Calculated properties

rMS-RPBEl run on MoIr3 (space group P63/mmc), La substituting for Mo, 1 in 6 finished: electronic DOS in a window of about ±0.4 eV centered on the Fermi energy = 0.561 states/eV per atom
DD-RSH-CAM run on Sr2Hf3O8 (space group C2/m, no. 12) finished: calculated largest eigenvalue gap in the neighborhood of the Fermi level = 7.621 eV, calculated electronic gap between occupied and empty levels = 7.621 eV
LDA run on UAuSn (space group P63/mmc, no. 194) finished: electronic DOS in a window of about ±0.2 eV centered on the Fermi energy = 1.560 states/eV per atom, degree of spin polarisation around E_F = 43.87 %, max. atomic spin moment m_s = 2.120 μ_B; vs measured: UAuSn (alloy, P63/mmc): ordered moment = 1.1 μB (for U, neutron powder diffraction)
PET-OMAD-S (machine-learned potential) run on NbAg (space group Pm-3m) finished: enthalpy of mixing ΔH_mix with respect to pure Im-3m niobium and Im-3m silver = 509.9 meV/atom
HSE06 run on MnP-type PdGe (space group Pnma), (110) surface, 6.1 Å film (remark: doubtful: it includes the strain energy of another functional's geometry) finished: surface energy per unit area = 1.3 J m⁻²
r2SCAN run on Zr2Ge (space group P-62m, no. 189) finished: electronic DOS in a window of about ±0.2 eV centered on the Fermi energy = 0.557 states/eV per atom
r2SCAN run on Y3TaPt12 (space group P4/mmm, no. 123) finished: electronic DOS in a window of about ±0.4 eV centered on the Fermi energy = 0.449 states/eV per atom
SOGGA run on CuGeP2, thin film exposing the (110) face, around 8 Å in thickness, indices relative to the ordered structure's axes, outermost P exchanged for Sb finished: electronic DOS in a window of about ±0.2 eV centered on the Fermi energy = 0.272 states/eV per atom